Simulation summary

DFT (PBEsol) predicts that NbMn2 Laves phase (spins ferromagnetic) has a calculated energy gap of 0.00 eV.
MACE-MPA-0 (machine-learned potential) predicts that NbMoN2 in P-3m1 has a V/N of 10.5 Å³ per atom.
DFT (PBEsol) predicts that Na2MnGeS4 in I-42m (-1.2% biaxial strain in the (110) plane) has a strain perpendicular to the (110) plane of 0.917 %.
GFN1-xTB (tight binding) gives Pb4SnSe4Te in R3m (-0.75% biaxial strain in the (0001) plane) an E(ε) − E(0) of 0.765 meV atom⁻¹ and a direction-averaged in-plane stress σip (positive for tension) of -0.634 GPa.
PET-OMAD-S (machine-learned potential) gives SiGe2N4 in P21/m (+1.5% biaxial strain in the (001) plane, other dimensions held) an E(ε) − E(0) of 7.580 meV atom⁻¹ and a direction-averaged in-plane stress σip (positive for tension) of 6.696 GPa.
r2SCAN meta-GGA gives t-hafnium(IV) oxide a V/N of 10.9 Å³ per atom. In experiments on HfO2 (P21/c), the volume is 11.53 Å³/atom (diffraction).
DFT-LDA gives a sheet of GaTe (-2.4% biaxial strain in its plane) an E(ε) − E(0) of 11.28 meV atom⁻¹ and an average in-plane stress σ2D (+ tensile, − compressive) of -2.209 N/m.
LDA (VWN) gives NaCd3 in Pm-3m (remark: doubtful) a mean Fermi speed of 11.49 10⁵ m/s.
DFT-LDA gives Nb5VN3 in Cm (+1.5% biaxial strain in the (001) plane) a density of states N(E) averaged over approximately EF ± 0.2 eV of 0.479 states/eV per atom.
DFT-LDA predicts that anti-CdCl2-type dicesium oxide (+1.2% biaxial strain in the (0001) plane) (remark: without LO-TO splitting) has a maximum zone-center phonon frequency (no LO-TO splitting) of 315 1/cm.
GW (G₀W₀@LDA) gives cubic perovskite lead metastannate in Pm-3m a calculated energy gap of 2.44 eV. In experiments on PbSnO3 (Fd-3m), the band gap is 2.8 eV (powder, UV-vis diffuse reflectance).
PET-OMat-S (machine-learned potential) predicts that Ru3NiSi8 in Cmmm has a V/N of 14.8 Å³ per atom.